First-principles data

r2SCAN meta-GGA gives HfZr$_2$NbO$_8$ (space group #8) a ΔE$_f$ of -3.50 eV atom⁻¹.
MACE-MPA-0 (machine-learned potential) predicts that Ta$_2$Al$_3$C$_4$ (space group #194) (remark: without LO-TO splitting) has a highest Γ-point phonon frequency of 837 cm-1.
DFT (PBE) gives LaCrSb3 (space group Pbcm) a unit-cell parameter a of 13.33 Å, a unit-cell parameter b of 6.295 Å, a lattice constant c of 6.181 Å, a density of 7.120 g/cc and a ⟨d$_{NN}$⟩ of 2.921 Å. Experimentally, LaCrSb3 (Pbcm) has a = 13.264, b = 6.182, c = 6.094 Å (orthorhombic layered LaCrSb3 type, 5 K, neutron powder diffraction, on the paper's own axes).
EAM (force field) predicts that PtCu4Al2 (space group R3m) (+0.8% uniaxial strain along [0001]) has a strain energy of 0.360 meV per atom and a uniaxial normal stress (compression negative) of 1.058 GPa.
DFT (PBE) predicts that Al$_4$P$_3$As (space group #8) (-2.4% uniaxial strain along [010]) has a calculated direct gap E$_g$,dir of 1.542 eV.
rVV10 gives SnGeS$_2$ (space group #31) (at 4 GPa) a unit-cell parameter a of 3.851 Å, a unit-cell parameter b of 10.76 Å, a lattice constant c of 4.218 Å, a density of 4.856 g/cc, a ⟨d$_{NN}$⟩ of 2.562 Å and a distance from sulfur to the closest atom in its first coordination shell of 2.454 Å.
r2SCAN+rVV10 gives SrTiO$_3$ (space group #74) (-0.8% biaxial strain in the (001) plane) an average electron effective mass of 0.66 m0. Experiment gives SrTiO3 (Pm-3m) an electron mass of 1.5 mₑ (a cyclotron mass, at a low temperature, by quantum oscillations, on electron-doped single crystals).
DFT (PBEsol) gives Cd$_3$Zn$_3$SSe$_5$ (space group #156) a hole conductivity effective mass (directional harmonic mean) of 0.246 m0, a Voigt–Reuss–Hill shear modulus of 19.79 GPa, an isotropic Young's modulus in the Voigt–Reuss–Hill (VRH) scheme of 53.35 GPa, a single-crystal elastic constant C11 of 83.95 GPa and a single-crystal elastic constant C12 of 45.72 GPa.
DFT (PBE) predicts that In$_2$Al$_2$P$_3$As (space group #160) has a hole conductivity effective mass (directional harmonic mean) of 0.210 m0.
DFT (PBEsol) predicts that MoGeSi (space group #107) has a unit-cell parameter a of 3.246 Å, a lattice constant c of 8.008 Å, a density of 7.742 g/cc, a ⟨d$_{NN}$⟩ of 2.617 Å, a distance from silicon to the closest atom in its first coordination shell of 2.614 Å and a longest Si bond length in the first coordination shell of 2.736 Å.
DFT (PBE) predicts that ilmenite-type ZnSnO$_3$ (+3% biaxial strain in the (0001) plane) has an average volume per atom of 12.3 Å3/atom.
DFT (PBE) gives Hf$_3$ZrN$_2$ (space group #38) (-1.5% biaxial strain in the (100) plane) a unit-cell parameter a of 3.294 Å, a unit-cell parameter b of 7.439 Å, a lattice constant c of 7.507 Å, a density of 11.82 g/cc, a ⟨d$_{NN}$⟩ of 2.202 Å and a distance from nitrogen to the closest atom in its first coordination shell of 2.195 Å.